How well do first-principles methods describe RbGeCl3 (P21/m)?

Volume: experiment: 30.86 Å³/atom (diffraction) | calculated: rev-vdW-DF2 30.39 Å³/atom; PET-MAD-S 1.6 (machine-learned potential) 31.35 Å³/atom; DFT (PBEsol) 29.76 Å³/atom; PET-OMat-S (machine-learned potential) 34.3 Å³/atom; hybrid DFT (HSE06) 33.3 Å³/atom; DFT (r2SCAN) 31.03 Å³/atom; DFT (PBE) 34.45 Å³/atom; r²SCAN+rVV10 29.56 Å³/atom; PET-OMAD-S (machine-learned potential) 30.21 Å³/atom; HSEsol 30.35 Å³/atom
Band gap: experiment: 3.9 eV (optical gap, powder, UV-visible absorption edge) | calculated: hybrid DFT (HSE06) 4.62 eV; HSE06@PBE 4.51 eV; DD-RSH-CAM with spin-orbit coupling 6.11 eV; rev-vdW-DF2 3.62 eV; SCAN 3.94 eV; DFT (PBE) 3.60 eV; r²SCAN+rVV10 3.99 eV; DFT (r2SCAN) 4.08 eV; PBE+D3(BJ) 3.61 eV; DFT (PBEsol) 3.50 eV; MS2 3.91 eV; DFT-LDA 3.48 eV; HSEsol 4.51 eV